Simulation summary

- tetragonal MgBeSi2As4 (space group I-4): rMS-RPBEl atomic volume 22 Å³/atom
- trigonal In3AlP2Sb2 (space group P3m1): HISS elastic stiffness constant C13 33.49 GPa, elastic stiffness constant C33 134.9 GPa, elastic stiffness constant C44 25.98 GPa, polycrystalline Poisson's ratio ν (Hill average) 0.280, Vickers hardness (empirical model) 4.820 GPa, isotropic aggregate VP 4.578 km/s
- La2GeMoO8 (space group I-4): DFT-HSE06 calculated minimum direct band gap 4.209 eV
- tetragonal Heusler FeRh2Sb: DFT-HSE06 calculated electronic band gap 0.0 eV
- monoclinic LiSO3F (space group C2/m), under biaxial strain of -1.5% in the (001) plane: CHGNet 0.3.0+D3(BJ) (machine-learned potential) strain energy per atom 0.755 meV/atom, average in-plane stress (tensile positive) -0.694 GPa
- monoclinic CsRbOsO2F4 (space group Cm), +3% biaxial strain parallel to (001), zero out-of-plane strain: DFT-r2SCAN strain energy per atom 6.208 meV/atom, average in-plane stress (tensile positive) 1.732 GPa
- cubic PdAu7 intermetallic (space group Fm-3m): HISS atomic volume 17 Å³/atom
- trigonal CsK5Bi2 intermetallic (space group P3m1): PET-MAD-S 1.6 (machine-learned potential) formation enthalpy -0.5 eV atom⁻¹
- trigonal InGaN2 (indium gallium nitride) (space group P3m1), at 3 gigapascals: DFT-HSE06 calculated minimum direct band gap 1.548 eV [observed: In0.5Ga0.5N (alloy, wurtzite, P63mc): band gap = 1.75 eV (film, 295 K, optical absorption)]
- tetragonal FePd intermetallic (space group I4_1/amd): PBEsol+DMFT max. long-lived d moment (PM state) 2.768 μB, largest unscreened (instantaneous) d-shell local moment 2.908 μB
- rhombohedral In3Ga2Al2As7 (indium gallium aluminum arsenide) (space group R3m), at the lattice parameters of In3Ga2Al2Sb7: DFT-r2SCAN lowest zone-centre optic mode frequency (negative when imaginary) 29.26 cm^-1
- monoclinic LaHTe2 (space group P2_1/m): DFT-r2SCAN εs 12